DFT results

When tetragonal SrAgAl3Ga3 in P4mm (-1.5% (100) biaxial strain) is calculated with DFT (r2SCAN), the volume is 20.0 Å³/atom. When cubic Cr4AgZnO8 in F-43m is calculated with DFT (PBEsol), the volume is 10.6 Å³/atom. We ran hybrid DFT (HSE06) on monoclinic Ge3STe2 in Cm and found that its volume is 25.5 Å³/atom. We ran DFT (r2SCAN) on orthorhombic Ti5Cu6Al in Immm and found that its volume is 14.0 Å³/atom. We ran DFT (LDA) on trigonal HgMg2S2Se in P3m1 and found that its volume is 23.9 Å³/atom. We ran HISS on orthorhombic Ta3VIr2 in Fmm2 and found that its volume is 16.6 Å³/atom. When rock-salt InP in Fm-3m is calculated with TM, the volume is 20.3 Å³/atom. In experiments on InP (F-43m), the volume is 25.41 Å³/atom (diffraction). We ran DFT (PBEsol) on tetragonal TaNi6Si in P4/mmm and found that its volume is 11.2 Å³/atom. When rhombohedral CdZn4Se4Te in R3m is calculated with DFT (PBEsol), the volume is 24.5 Å³/atom. We ran rev-vdW-DF2 on HfZrSnSe6 in R3 and found that its volume is 25.7 Å³/atom. We ran PET-MAD-S 1.6 (machine-learned potential) on orthorhombic Ti3HfNb2GeSi2 in Amm2 and found that its volume is 16.4 Å³/atom. When tetragonal InGa6P7 in I-4m2 (-1% (110) biaxial strain) is calculated with DFT (PBEsol), the volume is 20.6 Å³/atom. We ran r²SCAN+D3(BJ) on tetragonal HfPtO4 in I41md and found that its volume is 11.7 Å³/atom. When trigonal PdNi6Sn4 in P3m1 is calculated with PET-OMat-S (machine-learned potential), the volume is 15.4 Å³/atom. We ran DFT (r2SCAN) on trigonal InAl5P3Sb3 in P3m1 (-1.6% (0001) biaxial strain) and found that its volume is 25.0 Å³/atom. We ran PET-OMAD-S (machine-learned potential) on trigonal W4IrRhAl6 in P-3m1 and found that its volume is 14.3 Å³/atom. We ran PET-MAD-S 1.6 (machine-learned potential) on Mg4Pd3Au in R-3m and found that its volume is 16.1 Å³/atom. When hexagonal Mn3S2Se in P63mc is calculated with PET-OMat-S (machine-learned potential), the volume is 23.7 Å³/atom. We ran MACE-MPA-0 (machine-learned potential) on hexagonal LiO in P63/mmc (started as P63/mmc) and found that its volume is 8.7 Å³/atom. In experiments on it, the volume is 8.47 Å³/atom (diffraction). When tetragonal NbRu5CoAl5 in I-4m2 (at a pressure of 6 GPa) is calculated with PET-MAD-S 1.6 (machine-learned potential), the volume is 13.1 Å³/atom. We ran hybrid DFT (HSE06) on trigonal Rh2Mg3 in P-3m1 and found that its volume is 17.6 Å³/atom. When orthorhombic Ga6AlPSb6 in Imm2 (-1% (001) biaxial strain) is calculated with r²SCAN+rVV10, the volume is 26.9 Å³/atom. We ran DFT (PBEsol) on orthorhombic FePtPdNi in Pmm2 and found that its volume is 13.1 Å³/atom. When orthorhombic Co5Ge3 in Cmmm (+2.4% (010) biaxial strain) is calculated with PET-OMat-S (machine-learned potential), the volume is 12.0 Å³/atom. We ran DFT (PBEsol) on orthorhombic Ti2Au3 in Cmcm and found that its volume is 16.4 Å³/atom. We ran DFT (r2SCAN) on tetragonal Na2InAlS4 in I-4 and found that its volume is 24.4 Å³/atom. We ran DFT (PBEsol) on tetragonal Zr2RuPt3Si4 in P-4m2 (at a pressure of 10 GPa) and found that its volume is 15.1 Å³/atom. We ran DFT (LDA) on WMn2GaB4 in Pmmm and found that its volume is 8.8 Å³/atom. We ran rev-vdW-DF2 on trigonal Ti4ZrSe10 in P-3m1 and found that its volume is 22.1 Å³/atom. When triclinic MnZnF4 in P-1 is calculated with DFT (PBEsol) (remark: not the ground state), the volume is 12.1 Å³/atom. When rhombohedral CoSc2O in R-3m (under uniaxial strain of -2% in the [0001] direction) is calculated with DFT (PBEsol), the volume is 13.1 Å³/atom. We ran DFT (PBEsol) on orthorhombic KLaSb in Imm2 (at a pressure of 6 GPa) and found that its volume is 30.1 Å³/atom.